Calculated properties

Task: estimate the rev-vdW-DF2 result for AlB5As6 (Amm2).
Answer: lattice constant b 3.477 Å, lattice constant c 18.44 Å, density 3.784 g/cm³ and mean distance to the nearest neighbour 1.992 Å

Task: estimate the r2SCAN+rVV10 result for ordered Ta0.2Nb0.8N (R-3m) (at 4 GPa).
Answer: density of states within about 0.2 eV of the Fermi level 0.463 states/eV per atom

Q: What does DFT-r2SCAN give for PbHfO2S (P4/mmm) (at 6 GPa)?
A: The volume is 17 Å³/atom.

Q: What does MACE-MPA-0 (machine-learned potential) give for NiAs2 (Pa-3) (on the lattice of PtAs2) (remark: without LO-TO splitting)?
A: The highest zone-center phonon frequency is 192 cm-1.

Q: What does DFT (LDA) give for ScMn5Sn2C2 (scandium manganese tin carbide) (I4/mmm)?
A: The density of states within about 0.2 eV of the Fermi level is 1.301 states/eV per atom, the spin polarisation near the Fermi level is -11.35 % and the largest spin moment on one atom is 2.598 μB.

Q: What does DFT-PBE give for W (Im-3m)?
A: The volume is 16 Å³/atom.
Experiment gives it a volume of 15.85 Å³/atom (diffraction).

Q: What does PBE+U give for ZnMnTe2 (zinc manganese telluride) (Cm)?
A: The mean electron effective mass is 0.13 m_e.

Task: estimate the rev-vdW-DF2 result for Ge2SbGaTe5 (P3m1) (+1.6% equibiaxial strain in (0001)).
Answer: strain normal to the (0001) plane -1.891 %

Q: What does DFT-PBE give for delafossite CuInO2 (R-3m)?
A: The elastic constant C33 is 303.0 GPa and the elastic constant C44 is 18.23 GPa.

Q: What does rev-vdW-DF2 give for Hf2S2SeTe (Cm) (+0.75% [010]/[100] shear strain)?
A: The density of states within about 0.4 eV of the Fermi level is 0.185 states/eV per atom, the energy relative to the unstrained cell is 0.063 meV/atom and the shear stress is 0.110 GPa.

Task: estimate the DFT-r2SCAN result for Co2SnO5 (C2/c).
Answer: largest spin moment on one atom 2.900 μB

Task: estimate the SevenNet-l3i5 (machine-learned potential) result for baddeleyite-type TaNO (+2% [100] uniaxial strain).
Answer: energy relative to the unstrained cell 3.405 meV/atom and uniaxial stress, positive in tension 4.995 GPa

Task: estimate the DFT-PBE result for Cd5HgZn2Se8 (P3m1) (+1% uniaxial strain along [0001]).
Answer: lattice constant a 4.289 Å, lattice constant c 28.62 Å, density 5.554 g/cm³, mean distance to the nearest neighbour 2.623 Å, shortest distance from Cd to its first shell of neighbours 2.665 Å and longest distance from Cd to its first shell of neighbours 2.696 Å

Task: estimate the TPSS result for TaWSe4 (tantalum tungsten selenide) (C2/m) (+3% equibiaxial strain in (100)) (remark: doubtful).
Answer: density of states within about 0.4 eV of the Fermi level 0.445 states/eV per atom

Q: What does DFT-r2SCAN give for Pb3CdSe4 (C2/m) (+3% biaxial strain in the (100) plane, other dimensions held)?
A: The hole mass (harmonic mean over directions) is 0.270 m_e, the energy relative to the unstrained cell is 16.15 meV/atom and the mean in-plane stress, positive in tension is 2.939 GPa.

Q: What does rev-vdW-DF2 give for geikielite (MgTiO3) (R-3) (remark: doubtful)?
A: The mean electron effective mass is 3.76 m_e.

Task: estimate the DFT-PBEsol result for In3AlP2Sb2 (R3m).
Answer: formation energy -0.1 eV/atom

Q: What does DFT-PBE give for a nanosheet of MoSSe (remark: doubtful)?
A: The electron affinity is 4.5 eV.

Task: estimate the DFT-r2SCAN result for HfZrGeSiO8 (P-1).
Answer: formation energy -3.0 eV/atom

Q: What does DFT-PBEsol give for PbSnHfZrO6 (F-43m)?
A: The hole mass (harmonic mean over directions) is 0.421 m_e.

Task: estimate the DFT-PBEsol result for WVP2Cl2 (P-6m2) (remark: doubtful: it includes the strain energy of another functional's geometry).
Answer: formation energy -0.1 eV/atom

Q: What does MACE-MPA-0 (machine-learned potential) give for NbMoS2Se2 (P3m1) (remark: doubtful: it includes the strain energy of another functional's geometry)?
A: The formation energy is -0.8 eV/atom.

Task: estimate the DFT-PBEsol result for gamma-CuBr (F-43m) (-0.8% uniaxial strain along [110]).
Answer: density 5.468 g/cm³, mean distance to the nearest neighbour 2.418 Å, shortest distance from Cu to its first shell of neighbours 2.418 Å, longest distance from Cu to its first shell of neighbours 2.420 Å and mean transverse strain 0.310 %
In experiments on unstrained CuBr (γ, F-43m), the density is 5.137 g/cm³ (289 K, pycnometry).

Q: What does GW (G0W0 from PBE) give for ordered AlP0.25Sb0.75 (Pmm2)?
A: The calculated band gap is 1.2 eV.

Task: estimate the revPBE result for AlGa2N3 (aluminum gallium nitride) (Cc) (remark: doubtful: it includes the strain energy of another functional's geometry).
Answer: formation energy -0.5 eV/atom

Q: What does DFT-PBEsol give for YFe3 intermetallic (R-3m) (+2% equibiaxial strain in (0001))?
A: The net magnetic moment is 1.3 μB/atom.
When unstrained YFe3 (R-3m) is measured, the saturation moment per atom is 1.25 μB.

Q: What does optB86b-vdW give for HfVTi2O8 (Cmm2) (+1% biaxial strain in the (100) plane, other dimensions held)?
A: The net magnetic moment is 0.1 μB/atom.

Q: What does LDA (VWN) give for Ru2FeSn intermetallic (Fm-3m)?
A: The net magnetic moment is 1.0 μB/atom.
As measured, it has a saturation moment per atom of 0.825 μB (Heusler, 77 K, in a field of 7 kOe).

Task: estimate the CHGNet 0.3.0 (machine-learned potential) result for LaRu2BiO6 (lanthanum ruthenium bismuth oxide) (R32).
Answer: lowest optical phonon at the zone centre (negative if imaginary) -396.0 cm⁻¹

Task: estimate the GLLB-SC result for a nanosheet of ordered GeSe0.5Te0.5.
Answer: hole mass (harmonic mean over directions) 0.172 m_e

Q: What does SevenNet-l3i5 (machine-learned potential) give for MgH2TeO5 (C2/c)?
A: The formation energy is -1.3 eV/atom.

Task: estimate the DFT (LDA) result for ordered Si0.25Ge0.75 (P3m1).
Answer: density 4.766 g/cm³, mean distance to the nearest neighbour 2.395 Å, lattice constant a 3.921 Å, lattice constant c 12.88 Å and mean distance from the Si site to its 4 nearest neighbours 2.393 Å